Calculated properties

Q: What does PET-OMat-S (machine-learned potential) give for Ta2Nb2CN3 (P3m1)?
A: The ΔH_f is -0.96 eV per atom.

Q: What does PBEsol give for RuCoPtAg (Pmmm)?
A: The DOS within ~0.2 eV of E_F is 1.475 states/eV per atom, the average band velocity magnitude at E_F is 2.561 10⁵ m/s, the spin polarization near the Fermi level is -26.90 % and the highest spin moment of any atom is 1.734 μ_B.

Q: What does r2SCAN give for Al2SrB2S7 (R32)?
A: The volume is 26.8 A^3/atom.

Task: estimate the PBE result for PbZn2Hg (F-43m).
Answer: calculated E_gap 0.00 eV

Q: What does PBE+D3(BJ) give for gray As (R-3m)?
A: The lowest optical phonon frequency at Γ (imaginary shown as negative) is 165.2 cm^-1.

Q: What does PBE give for Al2GaBP4 (Cm)?
A: The hole effective mass (harmonic mean over directions) is 0.468 mₑ.

Task: estimate the PET-OMAD-S (machine-learned potential) result for NbTi4Zr2N7 (R-3m).
Answer: single-crystal elastic constant C44 189.3 GPa, ν_VRH 0.265, v_L (polycrystal) 8.258 km s⁻¹, polycrystalline shear wave velocity 4.673 km s⁻¹ and elastic-constant Debye temperature T_D 714.2 K

Q: What does PBEsol give for CsTlCl2 (P-3m1)?
A: The bulk modulus K is 18 GPa.

Task: estimate the PBEsol result for Au2CuSn3 (C2/m).
Answer: DOS within ~0.4 eV of E_F 0.355 states/eV per atom

Task: estimate the PBE result for sodium lanthanum titanate (P4/mmm).
Answer: calculated direct band gap 2.151 eV

Experiment gives InS (Pnnm) a smallest direct gap of 2.45 eV (single crystal, 290 K, electroreflectance).
Q: What does PBE+D4 give for indium(II) sulfide (R3m)?
A: The calculated direct band gap is 0.606 eV.

Task: estimate the SevenNet-0 (machine-learned potential) result for TiMg2SiO6 (R-3) (R-3 atomic arrangement with 100% mixed pairs).
Answer: bulk modulus K 169 GPa

Task: estimate the WC result for SnO (Fm-3m).
Answer: single-crystal elastic constant C11 149.5 GPa, single-crystal elastic constant C12 87.40 GPa, single-crystal elastic constant C13 97.83 GPa, single-crystal elastic constant C33 140.4 GPa and single-crystal elastic constant C44 42.72 GPa

Task: estimate the MACE-MPA-0 (machine-learned potential) result for PbSi4C3Ge2 (P3m1).
Answer: ΔH_f 0.08 eV per atom

Task: estimate the PET-OMAD-S (machine-learned potential) result for AlB2 (P6/mmm) (+2.25% biaxial strain in the (10-10) plane, other dimensions held).
Answer: elastic strain energy 11.89 meV/atom and mean biaxial stress (tension positive) 9.313 GPa

Task: estimate the PBE+D3(BJ) result for BiSbSe2Te (R3m).
Answer: ΔH_f -0.30 eV per atom

Task: estimate the PBE result for BaAl2HfO6 (R32).
Answer: ΔH_f -2.80 eV per atom

Task: estimate the PBE result for Ni2InSb (P21) (at 16 GPa).
Answer: a-axis lattice constant 4.866 angstrom, lattice parameter b 4.944 angstrom, c 4.977 angstrom, volumetric mass density 9.853 g/cm³, nearest-neighbor distance averaged over all atoms 2.533 angstrom and distance from indium to the closest atom in its first coordination shell 2.561 angstrom

Q: What does revPBE give for barium hypomanganate (R-3m) (remark: doubtful: it includes the strain energy of another functional's geometry)?
A: The ΔH_f is -2.11 eV per atom.

Task: estimate the PBEsol result for InAuCu2 (F-43m) (P = 8 GPa).
Answer: lowest optical phonon frequency at Γ (imaginary shown as negative) 120.3 cm^-1

Q: What does WC give for InYSi2O7 (C2) (remark: doubtful)?
A: The hole effective mass (harmonic mean over directions) is 2.451 mₑ.

Q: What does LDA give for AlBN2 (Pmmn) (at 3 GPa)?
A: The calculated direct band gap is 3.882 eV.

Q: What does r2SCAN give for TiZr2HfSi4 (Pmm2) (P = 6 GPa)?
A: The DOS within ~0.2 eV of E_F is 0.363 states/eV per atom.

Task: estimate the PBE+D3(BJ) result for Sn2CO2 (I-4m2).
Answer: ΔH_f -0.48 eV per atom